Calculated properties

1. tetragonal Ga5H9 (I4mm, no. 107), under 0.5 GPa: HSE06+D3 volume 16 Å³ per atom
2. rhombohedral Ga5In3P6As2 (R3m, no. 160): PET-OMAD-S (machine-learned potential) volume 23 Å³ per atom
3. rhombohedral CrCdF6 (R-3, no. 148): PBEsol volume 14 Å³ per atom [measured: volume = 13.42 Å³/atom (diffraction)]
4. Ni, uniaxially strained by +1.5% along [111]: MEAM (force field) volume 11 Å³ per atom [measured: unstrained Ni (Fm-3m): volume = 10.94 Å³/atom (diffraction)]
5. cubic Sn3Np (Pm-3m, no. 221), under biaxial strain of +3% in the (001) plane: PET-OMat-S (machine-learned potential) volume 26 Å³ per atom [measured: unstrained Sn3Np (Pm-3m): volume = 24.77 Å³/atom (diffraction)]
6. cubic RuCrTa2 (Fm-3m, no. 225): rSCAN volume 15 Å³ per atom
7. InBi (P4/nmm), +1.6% biaxial strain in the (110) plane: PET-MAD-S 1.6 (machine-learned potential) (remark: doubtful: it relaxed to a cell whose proportions differ from the given one's by over 8%) volume 32 Å³ per atom [measured: unstrained InBi (P4/nmm): volume = 29.88 Å³/atom (diffraction)]
8. tetragonal ZrHfSi2 (P4/mmm, no. 123), uniaxially strained by +3% along [100]: PBEsol volume 19 Å³ per atom